First-principles data

Compound  Space group  System  measured  Theory  Remark  Result
(001)-oriented perovskite YTiO<sub>3</sub> surface  -  film thickness 7.8 Å  -  LDA  -  mean distance to the nearest neighbour 1.985 Å; distance between the film's outermost nuclei 6.763 Å; shortest distance between two atoms 1.836 Å
diamond cubic Sn  -  -  -  PBEsol  -  density of states within about 0.4 eV of the Fermi level 0.114 states/eV per atom
ordered GaAs<sub>0.75</sub>P<sub>0.25</sub>  No. 215  -  -  GFN1-xTB (tight binding)  -  volume 23.6 Å³/atom
ordered Al<sub>0.5</sub>Ga<sub>1.5</sub>O<sub>3</sub>  No. 146  -  -  PBE  -  lattice constant a 5.001 Å; lattice constant c 13.51 Å; density 5.656 g/cm³; mean distance to the nearest neighbour 1.927 Å; mean distance from Ga to its 6 nearest neighbours 2.030 Å
GaS  No. 166  isolated sheet, 3 monolayers  GaS (P63/mmc): ionisation energy 6.5 eV (ultraviolet photoemission in ultrahigh vacuum)  r2SCAN+rVV10  -  ionization energy 5.98 eV
YNbO4  P21  -  -  MACE-MPA-0 (machine-learned potential)  -  bulk modulus 129 GPa
ordered Ge<sub>0.5</sub>Si<sub>2.5</sub>N<sub>4</sub>  No. 82  Sb<sub>Si</sub> (site 2 of 2), 1 out of 10  -  LDA  doubtful  net spin moment of the cell 0.206 μB; largest spin moment on one atom 0.039 μB
hexagonal LaCl<sub>3</sub>  -  -  electronic permittivity 3.71 (hexagonal, single crystal, along c, IR reststrahlen reflection fit), refractive index 1.9 (hexagonal)  r2SCAN+D3(BJ)-ATM  -  mean electronic relative permittivity 3.583; long-wavelength refractive index (mean over directions) 1.893; birefringence (extraordinary less ordinary index) 0.078
Ga<sub>4</sub>Al<sub>2</sub>P<sub>5</sub>Sb  No. 1  Sb<sub>Ga</sub> (q = 0) (site 2 of 4), calculated in a cell of 24 atoms  -  PBE  -  computed widest gap near the Fermi level 0.262 eV; computed gap between filled and empty levels 0.000 eV
BAs  No. 194  isolated sheet, 3 monolayers  bulk BAs (zinc blende, F-43m): smallest direct gap 4.12 eV (300 K, spectroscopic ellipsometry)  LDA  doubtful: the gap is so narrow that the bands may be crossed or inverted  computed smallest direct gap 0.066 eV
Ba<sub>4</sub>ZnCd<sub>3</sub>O<sub>4</sub>Se<sub>4</sub>  No. 6  -  -  r2SCAN  -  mean electron effective mass 0.35 m_e
W<sub>3</sub>S<sub>4</sub>Se<sub>2</sub>  No. 8  Va<sub>S</sub> (q = 0) (site 3 of 4), calculated in a cell of 27 atoms  -  rev-vdW-DF2  -  mean outward shift of the defect site's first shell of neighbours -0.034 Å; largest shift of a host atom 0.084 Å
HfNbCN  R3m  -  -  PBE  -  density of states within about 0.4 eV of the Fermi level 0.325 states/eV per atom
LaRh<sub>3</sub>B<sub>2</sub>  No. 191  Va<sub>La</sub> (q = 0), calculated in a cell of 36 atoms  -  revPBE  -  density of states within about 0.4 eV of the Fermi level 0.409 states/eV per atom
TiHfCN  R3m  (11-20) surface, 9.4 Å film  -  r2SCAN+SOC  -  computed band gap 0.00 eV
(110)-oriented CoNiSnSi surface  No. 99  film thickness 9.1 Å  -  LDA  -  work function 4.79 eV
Ga<sub>5</sub>AlN<sub>6</sub>  No. 8  Va<sub>Ga</sub> (q = 0) (site 2 of 5), calculated in a cell of 36 atoms  -  PBEsol  -  largest spin moment on one atom 0.418 μB
(11-20)-oriented Al<sub>2</sub>NP surface  No. 156  film thickness 7.0 Å  -  PBE+D3(BJ)  -  ionization energy 5.32 eV
(010)-oriented CaMgSi surface  No. 62  film thickness 4.4 Å  -  revPBE+D3(BJ)  -  work function 2.70 eV
Be<sub>3</sub>ZnO<sub>4</sub>  No. 38  -  -  PBE0@PBE  -  computed band gap 6.23 eV
SnGeSSe  Pmc21  sheet, 2 layers  -  rev-vdW-DF2  doubtful  electron affinity 4.23 eV
WTi<sub>2</sub>VO<sub>8</sub>  No. 21  -  -  PBEsol  -  volume 11.4 Å³/atom
InGaSe2  R3m  sheet, 3 layers  -  PBE+D3  doubtful  electron affinity 4.37 eV
ordered In<sub>0.5</sub>Ga<sub>0.5</sub>Te  No. 166  Mg<sub>In</sub>, 1 out of 7  -  r2SCAN  -  substitution energy -1.02 eV
Zn3SiSe  P3m1  sheet, 1 layer  -  r2SCAN+D3(BJ)  -  cleavage energy 0.40 J/m2
CdV<sub>2</sub>O<sub>6</sub>  No. 12  -  -  r2SCAN  -  shortest distance between two atoms 1.639 Å
(100)-oriented CaPd<sub>2</sub>Ge<sub>2</sub> surface  No. 139  film thickness 4.4 Å  -  LDA  -  work function 4.31 eV
ordered GaTe<sub>0.25</sub>Se<sub>0.75</sub>  No. 156  -  -  r2SCAN  doubtful: it includes the strain energy of another functional's geometry  formation energy -0.61 eV/atom
(001)-oriented rock-salt AlN surface  -  film thickness 6.1 Å  -  r2SCAN+rVV10  -  surface energy 1.80 J/m2
(11-20)-oriented AlB2-type CaGa<sub>2</sub> surface  No. 191  film thickness 8.6 Å  -  PBE  -  surface energy 0.95 J/m2
ordered AlP<sub>0.2</sub>As<sub>0.8</sub>  No. 160  -  -  WC  -  computed smallest direct gap 1.750 eV
Li2O  Fm-3m  (311) surface, 12.6 Å film  -  HSE06@PBE  -  electron affinity 1.41 eV